Computed values

formula, space group, theory, remark, result, measured
Ge3 Sn1, "Cm, monoclinic", PET-OMat-S (machine-learned potential), -, "arithmetic mean of the Voigt and Reuss shear moduli 32.90 GPa; Young's modulus (Voigt–Reuss–Hill average) 80.67 GPa; Poisson's ratio ν_H in the Hill approximation 0.226; hardness (Vickers, empirical estimate) 4.967 GPa; aggregate compressional wave velocity V_P 4.235 km/s; shear sound speed (polycrystalline) 2.519 km/s", -
Al1 C2 Lu1 Sn1, "P-4m2, tetragonal", PET-OMAD-S (machine-learned potential), without LO-TO splitting, maximum zone-center phonon frequency (no LO-TO splitting) 454 cm^-1, -
Cd4 Hg1 Te5, "I-4, tetragonal", DFT-PBEsol, -, calculated VBM–CBM gap 0.39 eV, "Cd4 Hg1 Te5 (alloy, F-43m): band gap 1.05 eV (300 K, optical transmission)"
rock-salt cadmium sulfide, -, DFT (LDA), -, atomic volume 19.5 Å³/atom, CdS (F-43m): volume 24.81 Å³/atom (diffraction)